Calculated properties

Compound; Symmetry; System; measured; Theory; Remark; Result
Pd₅In; P-6m2; -; -; r2SCAN; -; ρλ along the c-axis 19.83 10⁻¹⁶ Ω m²
KAgO2; Pmmm; -; -; r2SCAN; -; atomic volume 15.7 Å3/atom
MgIn₂SnAs₄; I-42m; +1.5% biaxial strain parallel to (001), zero out-of-plane strain; -; LDA; -; "strain-induced change in total energy 4.367 meV per atom; average of the two in-plane principal stresses (tension taken as positive) 1.729 GPa"
Sn₂TiS₂Se₄; P-3m1; (0001) plane strained biaxially by +3%; -; MACE-MPA-0+D3(BJ) (machine-learned potential); -; "strain-induced change in total energy 16.39 meV per atom; average of the two in-plane principal stresses (tension taken as positive) 3.596 GPa"
Tl2S; P-3m1; -; volume 28.71 Å³/atom (diffraction); PET-MAD-S 1.6 (machine-learned potential); -; atomic volume 31.0 Å3/atom
Zr₂AuCu; Cmmm; -; -; r2SCAN; -; "D(E) averaged from about 0.2 eV below to about 0.2 eV above E_F 0.897 states/eV per atom; mean carrier speed at the Fermi energy 5.242 10⁵ m/s; Drude ħω_p (rms average over x, y and z) 6.542 eV; direction-averaged ρλ 7.062 10⁻¹⁶ Ω m²"
Al5P3Bi2; R3m; -; -; r2SCAN; -; E_f -0.32 eV per atom
ordered In₀.₂Al₀.₈P₀.₂As₀.₈; R3m; (0001) plane strained biaxially by +3%; -; PBEsol; -; "lowest ω_opt(Γ) (< 0 if imaginary) 42.42 cm-1; directionally averaged lattice thermal conductivity κ_L at 300 K 19.08 W/m-K; κ_L (⊥ c, 300 K) 24.60 W/m-K; direction-averaged lattice contribution to the thermal conductivity at 300 K with every element isotopically pure 19.09 W/m-K"
Sr2Cu2MgO2Se2; I4/mmm; -; -; PBEsol; -; lowest ω_opt(Γ) (< 0 if imaginary) 40.22 cm-1
TiRh7; Fm-3m; -; -; PBEsol; -; "D(E) averaged from about 0.2 eV below to about 0.2 eV above E_F 0.854 states/eV per atom; modulus of rigidity (Hill average) 165.2 GPa; isotropic Young's modulus in the Voigt–Reuss–Hill (VRH) scheme 413.9 GPa; second-order elastic constant C11 437.1 GPa; second-order elastic constant C12 199.9 GPa; second-order elastic constant C44 206.2 GPa"
ordered LaZn₀.₅Cd₁.₅; P-6m2; -; -; PET-OMat-S (machine-learned potential); -; E_f -0.36 eV per atom
ordered Hf₀.₅Zr₀.₅ZnCuAl; P-4m2; -; -; PBEsol; -; lowest ω_opt(Γ) (< 0 if imaginary) 50.33 cm-1
AgAl₇; Fmmm; -; -; MS-PBEl; -; D(E) averaged from about 0.2 eV below to about 0.2 eV above E_F 0.343 states/eV per atom
Pb2CdS2Se; I4/mmm; -; -; HSE06; -; calculated smallest valence-to-conduction band gap at the same k-point 1.497 eV
ordered Cs₀.₅K₀.₅NaTe; P4mm; (110) plane strained biaxially by -1.2%; -; HSE06; -; lowest ω_opt(Γ) (< 0 if imaginary) 49.57 cm-1
lanthanum ditelluride; P2₁/c; -; LaTe2 (P4/nmm): volume 31.74 Å³/atom (diffraction); PET-OMat-S (machine-learned potential); -; atomic volume 32.5 Å3/atom
Ba2Mg3O5; Immm; -; -; SevenNet-0 (machine-learned potential); -; θ_D^el 439.9 K
CsLi₂BiBr₆; R-3; (10-10) plane strained biaxially by +0.5%; -; r2SCAN; -; atomic volume 37.6 Å3/atom
BaSr₂Mg; P4mm; with the lattice vectors of BaSr₂Zn; -; MS2; -; "D(E) averaged from about 0.2 eV below to about 0.2 eV above E_F 1.146 states/eV per atom; mean carrier speed at the Fermi energy 2.396 10⁵ m/s"
Y3ScS4; Pm-3m; -; -; HSE06; doubtful: it includes the strain energy of another functional's geometry; E_f -2.12 eV per atom
YMn₂Ga₂; I4/mmm; -; -; r2SCAN; not the ground state; "density ρ 6.011 g/cc; mean NN distance 2.647 Å; cell length a 4.080 Å; c 11.23 Å; Ga-site bond length averaged over the 5 nearest neighbours 2.554 Å"
ordered Ba₀.₅Sr₀.₅Pd₂Sn₂; P-1; -; -; PET-OMAD-S (machine-learned potential); -; atomic volume 23.9 Å3/atom
ordered Mo₀.₅W₀.₅V₂; F-43m; -; -; MACE-MPA-0 (machine-learned potential); -; lowest ω_opt(Γ) (< 0 if imaginary) 121.9 cm-1
TaW₄; R-3m; (11-20) plane strained biaxially by +1%; -; HISS; -; "D(E) averaged from about 0.2 eV below to about 0.2 eV above E_F 0.293 states/eV per atom; strain-induced change in total energy 5.458 meV per atom; average of the two in-plane principal stresses (tension taken as positive) 4.935 GPa"
ZrZnNi4; F-43m; at 2.5 GPa; -; LDA (VWN); -; calculated band gap E_g 0.00 eV
Ti3InC; Cmmm; -; -; PBEsol; -; D(E) averaged from about 0.2 eV below to about 0.2 eV above E_F 0.571 states/eV per atom
ordered Hf₀.₂₅Zr₀.₇₅O₂; P2/m; -; -; r2SCAN; -; hole effective mass (harmonic mean over directions) 1.972 m_e
LaYH₄; P4/mmm; periodic 1/1 multilayer; -; BEEF-vdW; -; atomic volume 13.5 Å3/atom
Ca₂Cu₂In; Immm; -; -; HSEsol; -; atomic volume 22.2 Å3/atom
Sn3Pb3S2Se4; C2; +0.5% biaxial strain in the (010) plane; -; PET-OMat-S (machine-learned potential); -; "strain-induced change in total energy 0.341 meV per atom; average of the two in-plane principal stresses (tension taken as positive) 0.391 GPa"
MgAg₂GeSe₄; I-4; uniaxial [100] strain of +0.8%; -; B1WC; -; calculated band gap E_g 1.51 eV
Tl₂TeS₄; I4/m; -; -; PBEsol; -; E_f -0.07 eV per atom